Computed values

Task: estimate the r2SCAN+rVV10 result for rhombohedral InPbTe in #166 (remark: doubtful: it includes the strain energy of another functional's geometry).
Answer: formation energy -0.14 eV/atom

Q: What does MACE-MPA-0 (machine-learned potential) give for tetragonal BiCl6Cs2Cu in #123?
A: The formation energy is -1.37 eV/atom.

Q: What does MACE-MPA-0 (machine-learned potential) give for tetragonal Ag4S4Ti in #121?
A: The formation energy is -0.45 eV/atom.

Task: estimate the WC result for ScVGe4 in F222 (remark: doubtful: it includes the strain energy of another functional's geometry).
Answer: formation energy -0.37 eV/atom

Q: What does GGA-PBE give for tetragonal Al2BaO6Pb in #123?
A: The formation energy is -2.16 eV/atom.

In the lab, Cu5La (P6/mmm) shows a formation enthalpy of -75.7 kJ/mol, or -0.131 eV/atom (298 K).
Task: estimate the rev-vdW-DF2 result for CaCu5-type Cu5La (remark: doubtful: it includes the strain energy of another functional's geometry).
Answer: formation energy -0.15 eV/atom

Q: What does MACE-MPA-0 (machine-learned potential) give for CdZn3SeTe3 in Pmm2?
A: The formation energy is -0.54 eV/atom.

Q: What does r2SCAN+D4 give for orthorhombic bismuth selenide chloride (BiSeCl) in #62 (remark: doubtful: it includes the strain energy of another functional's geometry)?
A: The formation energy is -0.79 eV/atom.

Q: What does rSCAN give for cubic Au4OS in #215 (remark: doubtful: it includes the strain energy of another functional's geometry)?
A: The formation energy is -0.02 eV/atom.

Task: estimate the r²SCAN result for Au4Cu2Pd3Sn3 in P3m1.
Answer: formation energy 0.05 eV/atom

Q: What does GGA-PBE give for orthorhombic Fe2Tm3V2 in #57?
A: The formation energy is 0.10 eV/atom.

Q: What does MS2 give for orthorhombic Al2CdSe2Te2 in #40 (C2-type order, 50% pairs of dissimilar atoms) (remark: doubtful: it includes the strain energy of another functional's geometry)?
A: The formation energy is -0.62 eV/atom.

Q: What does GGA-PBE give for rhombohedral Co2Ni2Pd in #166 (remark: doubtful: it includes the strain energy of another functional's geometry)?
A: The formation energy is 0.10 eV/atom.

Experimentally, ThO2 (Fm-3m) has a formation enthalpy of -1226.4 kJ/mol, or -4.2369 eV/atom (fluorite, 298 K, combustion calorimetry).
Task: estimate the DFT-LDA result for cubic thorium(IV) oxide (ThO2) in #225.
Answer: formation energy -4.34 eV/atom

Task: estimate the MACE-MPA-0 (machine-learned potential) result for tetragonal ordered MnSe0.5Te0.5 in #123 (remark: not the ground state).
Answer: formation energy -0.21 eV/atom

Task: estimate the RPBE result for trigonal CuMgP2Sr in #156.
Answer: formation energy -0.63 eV/atom

Task: estimate the GGA-PBE result for rhombohedral AsAu3S3 in #161 (remark: doubtful: it includes the strain energy of another functional's geometry).
Answer: formation energy -0.04 eV/atom

Task: estimate the SevenNet-0 (machine-learned potential) result for hexagonal AlGaIn2Se6 in #187.
Answer: formation energy -0.50 eV/atom

Q: What does rev-vdW-DF2 give for Ge4Se3Te in P4mm?
A: The formation energy is -0.20 eV/atom.

Q: What does r2SCAN+SOC give for zinc-blende Si0.5Ge0.5 (remark: doubtful: it includes the strain energy of another functional's geometry)?
A: The formation energy is 0.02 eV/atom.

Task: estimate the GGA-PBEsol result for TiMoAl4 in Amm2.
Answer: formation energy -0.29 eV/atom

Q: What does GGA-PBEsol give for hexagonal O6Sc2SiZn in #187?
A: The formation energy is -2.73 eV/atom.

Task: estimate the optB88-vdW result for trigonal MoReS2Te2 in #156 (remark: doubtful: it includes the strain energy of another functional's geometry).
Answer: formation energy -0.28 eV/atom

Task: estimate the SevenNet-l3i5 (machine-learned potential) result for YAlS3 in R-3c.
Answer: formation energy -1.41 eV/atom

Task: estimate the PW91 result for monoclinic ordered Al0.25In0.75N in #8 (remark: doubtful: it includes the strain energy of another functional's geometry).
Answer: formation energy -0.23 eV/atom

When Si3N4 (P63/m) is measured, the formation enthalpy is -828 kJ/mol (powder, 298.15 K, fluorine combustion calorimetry).
Q: What does PET-MAD-S 1.6+D3(BJ) (machine-learned potential) give for beta-trisilicon tetranitride (P63 starting geometry)?
A: The formation energy is -1.36 eV/atom.

Q: What does PBE+D3 give for hexagonal ordered AlSe0.5S0.5 in #187?
A: The formation energy is -0.85 eV/atom.

Q: What does SevenNet-0 (machine-learned potential) give for SnHfS2Te2 in Pm (remark: doubtful: it includes the strain energy of another functional's geometry)?
A: The formation energy is -0.74 eV/atom.

Task: estimate the GGA-PBE result for orthorhombic CoGa10Y3 in #47.
Answer: formation energy -0.49 eV/atom

Q: What does r2SCAN+rVV10 give for rhombohedral C2GeSc4 in #160 (remark: doubtful: it includes the strain energy of another functional's geometry)?
A: The formation energy is -0.33 eV/atom.

Q: What does DFT-LDA give for trigonal MoS3TeW in #156 (remark: doubtful: it includes the strain energy of another functional's geometry)?
A: The formation energy is -0.82 eV/atom.

Task: estimate the PET-OMat-S (machine-learned potential) result for tetragonal BaCu3Ga4 in #123.
Answer: formation energy -0.19 eV/atom